Calculated properties

CaMgPd (Pnma) by HSE06 hybrid DFT (remark: doubtful: it includes the strain energy of another functional's geometry) → formation energy from the elements -0.68 eV per atom
TaNb2Mo3 (Amm2), (010) slab, 6.4 Å thick film by DFT (PBEsol) → density of states within about 0.2 eV of the Fermi energy 1.359 states/eV per atom
Rb2NaHgF6 (I4/m), (100) slab, 12.3 Å thick film by HSE06 hybrid DFT (remark: doubtful: it includes the strain energy of another functional's geometry) → surface formation energy 0.28 J/m²
NiCu2Al (Cm), neutral Cu vacancy (next to 3 Al and 9 Cu), 36-atom cell, from the pure elements by DFT (PBEsol) → E_f 1.27 eV
Sc2Co2Zn (Immm) by PET-OMat-S (machine-learned potential) (remark: without LO-TO splitting) → ω_max(Γ) 267 1/cm
TiV4Cr (C2/m), (010) slab, 10.4 Å thick film by r2SCAN meta-GGA → surface formation energy 2.47 J/m²
2H-tungsten ditelluride, Ge dopant on a W site, 1 of 8 replaced by HLE17 (remark: doubtful) → total spin magnetic moment of the cell 0.222 Bohr magnetons, maximum site-projected spin moment 0.027 Bohr magnetons
Mn2SCl2 (C2/m), neutral antisite Cl on the S sublattice, 30-site supercell by DFT-LDA (remark: doubtful) → total spin magnetic moment of the cell 0.000 Bohr magnetons, maximum site-projected spin moment 4.570 Bohr magnetons
MnTe2S6 (C2/m), neutral Te interstitial, 27-atom cell by HSE06 hybrid DFT (remark: doubtful: the moment doesn't fit the electron count, so bands are partly filled on this k-mesh) → computed electronic gap between occupied and empty levels 0.000 eV, total spin magnetic moment of the cell 10.25 Bohr magnetons, maximum site-projected spin moment 3.909 Bohr magnetons
Pt3Sn (P6_3/mmc), (0001) slab, 9.2 Å thick film by vdW-DF2 (remark: doubtful: it includes the strain energy of another functional's geometry) → surface formation energy 0.51 J/m²
Sc4Rh2CuZn (R-3m) by r2SCAN meta-GGA → density of states within about 0.2 eV of the Fermi energy 0.614 states/eV per atom
La2Ir3Hg (R-3m) by PET-MAD-S 1.6 (machine-learned potential) → Hill shear modulus 38.84 GPa, Hill Young's modulus E_H 106.5 GPa, elastic stiffness coefficient c11 207.1 GPa, elastic stiffness coefficient c12 85.39 GPa, elastic stiffness coefficient c13 113.8 GPa, elastic stiffness coefficient c33 196.8 GPa
β-bismuth niobate, Fe dopant on a Bi site (7-fold site), 1 of 4 replaced by r2SCAN meta-GGA → total spin magnetic moment of the cell 5 Bohr magnetons, maximum site-projected spin moment 3.956 Bohr magnetons
MgLa2MnC (P4/mmm), Ge dopant on a C site, 1 of 6 replaced by HSE06 hybrid DFT → density of states within about 0.4 eV of the Fermi energy 0.566 states/eV per atom, spin polarisation of the electronic states near the Fermi level 9.28 %, total spin magnetic moment of the cell 15.52 Bohr magnetons, maximum site-projected spin moment 3.563 Bohr magnetons
Sr2SbBr (R-3m) by r2SCAN meta-GGA → volume 37.1 Å3/atom
TiTe2 (titanium ditelluride) (R-3m) by rVV10 → volume 28.8 Å3/atom [measured: TiTe2 (P-3m1): volume 26.76 Å³/atom (diffraction)]